Calculated properties

When SnSi₅C₆ [P31m] is calculated with GFN1-xTB (tight binding), the directional harmonic mean hole mass ⟨1/m_h*⟩⁻¹ is 1.065 m0.

When AgLaY [Cmcm] is calculated with HSE06 hybrid DFT, the theoretical VBM–CBM gap is 0.00 eV.

We ran SevenNet-0 (machine-learned potential) on CsRb₃K₂As₂ [P3m1] (-1% uniaxial strain parallel to [0001]) and found that its atomic volume is 43.3 Å³/atom.

When Ca₂MgTe₃ [P3̄m1] is calculated with vdW-DF3-opt2, the E_f is -1.41 eV per atom.

We ran HSE06 hybrid DFT on Ag2CuSbS4 [I-4] (on the lattice of Ag2CuAsS4) and found that its theoretical VBM–CBM gap is 1.11 eV.

We ran r²SCAN+D3(BJ) on Sr2GeO4 [Ama2] and found that its atomic volume is 15.3 Å³/atom.

When MgCd2HgS4 [Pm] (+1.2% uniaxial strain along [001]) is calculated with r2SCAN meta-GGA, the a-axis lattice constant is 6.705 angstrom, the b is 4.118 angstrom, the c is 7.222 angstrom, the mass per unit volume is 4.813 g/cm3, the ⟨d_NN⟩ is 2.502 angstrom and the shortest Mg–X distance (X in the first shell) is 2.453 angstrom.

When Zr2Ru3In [P4/mmm] is calculated with HSE06 hybrid DFT, the lowest optical phonon frequency at Γ (imaginary shown as negative) is 96.29 cm^-1.

When L12 CrNi₃ is calculated with r²SCAN+SOC, the net magnetization is 0.56 Bohr magnetons per atom.

We ran GGA-PBEsol on NbCoNiAl [F4̄3m] (-1% uniaxial strain parallel to [111]) and found that its lowest optical phonon frequency at Γ (imaginary shown as negative) is 101.1 cm^-1.

When Sn₃SiO₈ [Immm] is calculated with GGA-PBEsol, the directional harmonic mean hole mass ⟨1/m_h*⟩⁻¹ is 1.380 m0, the G_Hill is 90.86 GPa, the Hill-averaged Young's modulus is 237.4 GPa, the Poisson's ratio (Hill) is 0.307 and the polycrystalline longitudinal sound velocity is 7.128 km s⁻¹.

We ran GGA-PBEsol on AlP (aluminum phosphide) [P4₂/mnm] (biaxially strained by -1.5% in the (100) plane) and found that its static dielectric constant is 10.4. When unstrained AlP (zincblende, F-43m) is measured, the static permittivity is 9.8.

When HfZrZnAg [P4mm] is calculated with PET-MAD-S 1.6 (machine-learned potential) (remark: doubtful: it relaxed to a cell whose proportions differ from the given one's by over 8%), the atomic volume is 19.1 Å³/atom.

When BaCu4As2 [Cmmm] (+2.4% biaxial strain in the (100) plane) is calculated with MS-PBEl, the theoretical VBM–CBM gap is 0.00 eV.

When In3Al3P5As [Cm] is calculated with HISS, the theoretical VBM–CBM gap is 2.63 eV.

We ran SCAN on InAlBAs₃ [Pmn2₁] (constrained to the InAlBP₃ lattice) and found that its theoretical direct gap E_g,dir is 0.351 eV.

When CsScSeTe [R3m] is calculated with DFT-LDA, the directional harmonic mean hole mass ⟨1/m_h*⟩⁻¹ is 0.320 m0.

When hexagonal lithium peroxide (biaxially strained by +1.6% in the (0001) plane) is calculated with r2SCAN meta-GGA (remark: doubtful), the lattice contribution to the c-axis thermal conductivity at 300 K is 4.494 W/(m K).

We ran r²SCAN+D3(BJ)-ATM on Mg₃CdSTe₃ [R3m] (remark: doubtful) and found that its directional harmonic mean hole mass ⟨1/m_h*⟩⁻¹ is 0.437 m0.

We ran r2SCAN meta-GGA on MgAg₂SnS₄ [I4̄2m] (remark: without LO-TO splitting) and found that its top zone-centre optical mode is 341 cm^-1.

When Zr4Ru [I4/m] is calculated with r2SCAN meta-GGA, the a-axis lattice constant is 7.910 angstrom, the c is 3.312 angstrom, the mass per unit volume is 7.469 g/cm3 and the ⟨d_NN⟩ is 2.823 angstrom.

When Sr2PbO4-type cadmium stannate (+1.5% uniaxial strain parallel to [001]) is calculated with r2SCAN meta-GGA, the a-axis lattice constant is 5.577 angstrom, the b is 9.860 angstrom, the c is 3.248 angstrom, the mass per unit volume is 7.578 g/cm3, the ⟨d_NN⟩ is 2.130 angstrom and the shortest O–X distance (X in the first shell) is 2.045 angstrom. When Cd2SnO4 (Pbam) is measured, a = 5.546, b = 9.888, c = 3.193 Å (diffraction, on the paper's own axes).

When MgZrTiO₅ [Cmc2₁] (at a pressure of 8 GPa) is calculated with rigid-ion Morse (force field), the atomic volume is 12.2 Å³/atom.

We ran r2SCAN meta-GGA on KLi6PO6 [R-3m] and found that its atomic volume is 8.6 Å³/atom.